Computed values

As measured, unstrained MoWS4 (alloy, P63/mmc) has a band gap of 1.4 eV (photoluminescence at ambient conditions). With optB88-vdW, we obtain for MoWS₄ (P6̄m2) (ε_biax = +2% in the (0001) plane, all other strains zero) a theoretical band gap of 0.57 eV.
With HSE06@PBE, we obtain for ZnPbO2 (P4mm) (-1% uniaxial strain along [100]) a theoretical band gap of 2.78 eV.
With PBEsol+U, we obtain for magnesium zirconate (P4mm) a theoretical band gap of 2.17 eV.
Calculations on LiInSn₂O₆ (Pmm2) (biaxial ε_∥ = -1.5%, (001) plane) with DFT-HSE06 yield a theoretical band gap of 2.51 eV.
Calculations on Ge₃Si (P6̄m2) (uniaxially strained by +1% along [0001]) with rev-vdW-DF2 (remark: doubtful: the gap is so narrow that the bands may be crossed or inverted) yield a theoretical band gap of 0.12 eV.
Measurements on HfTiO4 (orthorhombic, Pbcn) find an optical gap of 3.42 eV (film, annealed, indirect allowed transition, XPS Hf:Ti 0.38:0.62, optical absorption). Calculations on hafnium titanate (Pc) (same cell size and shape as HfZrO₄) with DFT-PBE yield a theoretical band gap of 2.81 eV.
As measured, GaSb (sphalerite, F-43m) has a band gap of 0.68 eV (298 K). Calculations on gallium antimonide (P6₃/mmc) with DFT-HSE06 yield a theoretical band gap of 0.00 eV.
Calculations on Hg₂Zn₃S₄Se (R3m) with DFT-r2SCAN yield a theoretical band gap of 0.17 eV.
With DFT-PBEsol, we obtain for HfZrNb₂O₈ (Pm) a theoretical band gap of 0.00 eV.
Experiment gives unstrained BiOF (P4/nmm) a band gap of 3.64 eV. With HSE06@PBE, we obtain for bismuth oxyfluoride (R3̄m) (ε_biax = -3.6% in the (0001) plane, all other strains zero) a theoretical band gap of 3.94 eV.
Calculations on PbSi₅C₅Sn (P3) (same cell size and shape as GeSi₅C₅Sn) with DFT (LDA) yield a theoretical band gap of 1.09 eV.
With LDA (VWN), we obtain for CsPt₂S₃ (R3̄m) a theoretical band gap of 1.20 eV.
With HSE06@PBE, we obtain for In₂AlGaN₄ (Pm) a theoretical band gap of 1.68 eV.
Experimentally, unstrained Si3N4 (amorphous) has a band gap of 5.0 eV (298 K). Calculations on willemite-II silicon nitride (strained +3.38% in shear between [001] and [110]) with HSE06@PBE yield a theoretical band gap of 5.30 eV.
With DFT (LDA), we obtain for Ni3Au (Imm2) (+1.5% biaxial strain in the (010) plane) a theoretical band gap of 0.00 eV.
In experiments on unstrained HgS (P3121), the band gap is 2.0 eV (red form). With DFT-PBEsol, we obtain for HgS (P63mc) (+2.25% biaxial strain in the (0001) plane, other dimensions held) a theoretical band gap of 0.00 eV.